Simulation summary

tetragonal Ca10CuAg in I4/mmm, +2.4% biaxial strain in the (110) plane, other dimensions held by PET-OMat-S (machine-learned potential) (remark: without LO-TO splitting) → maximum zone-center phonon frequency (no LO-TO splitting) 167 cm-1
alpha-cristobalite SiO2, +0.5% biaxial strain in the (001) plane by DFT (r2SCAN) (remark: without LO-TO splitting) → maximum zone-center phonon frequency (no LO-TO splitting) 1205 cm-1; vs lab value: unstrained SiO2 (P41212): highest zone-centre phonon = 1196 cm⁻¹ (powder, infrared spectroscopy)